First-principles data

HfPt2Se5Te (#156) by HISS → calculated direct band gap 1.432 eV
TeO2 (#5), at 6 GPa by DD-r2SCANH → calculated direct band gap 4.274 eV; vs experiment: TeO2 (alpha-TeO2 (paratellurite), P41212) at ambient pressure: smallest direct gap 3.79 eV (powder, diffuse reflectance spectroscopy)
Ba3In2O5Se (#123) by HSE12s → calculated direct band gap 1.625 eV, harmonic mean of the directional hole effective masses 0.919 m₀, Voigt–Reuss–Hill shear modulus 38.86 GPa, aggregate Young's modulus Y (VRH) 101.0 GPa, C11 160.8 GPa, C12 99.16 GPa
Cu2B2S3Se (#5), -2% biaxial strain in the (001) plane by TASK → calculated direct band gap 2.080 eV
ordered ZnS0.8Se0.2 (#160) by HSE06 → calculated direct band gap 2.662 eV, harmonic mean of the directional hole effective masses 0.436 m₀
ordered Sn0.25Ge0.125Si0.625 (#156), +0.8% biaxial strain in the (0001) plane by HISS+SOC (remark: doubtful) → calculated direct band gap 0.345 eV
SrPbWMoO8 (I-4) by DD-RSH-CAM+SOC → calculated direct band gap 5.801 eV
ordered Ga0.4Al0.6As (#160) by PBEsol → calculated direct band gap 1.033 eV
BaPtWO6 (#149) by AM05 → calculated direct band gap 1.716 eV
tetragonal SiS2, +1.6% biaxial strain in the (110) plane, other dimensions held by HSE06 → calculated direct band gap 4.422 eV
KNaAg2C4N4 (#10), at 2 GPa by AM05 → calculated direct band gap 2.861 eV
Mg2ZnS3 (#164) by HSE06 → calculated direct band gap 3.301 eV
ordered Mg0.5Zn0.5O (#31) by DD-r2SCANH → calculated direct band gap 4.727 eV; vs experiment: Mg0.5Zn0.5O (alloy, P63mc): band gap 4.5 eV (film)
Li2CaSi (F-43m) by r2SCAN → calculated direct band gap 1.232 eV
Na3As-type Na3Sb, at 8 GPa by WC → calculated direct band gap 1.089 eV; vs experiment: Na3Sb (hexagonal, Na3As type, P63/mmc): band gap 1.1 eV (n-type)
BaBi2Al2O7 (R32), +0.75% biaxial strain in the (0001) plane by DD-PBE0 → calculated direct band gap 5.907 eV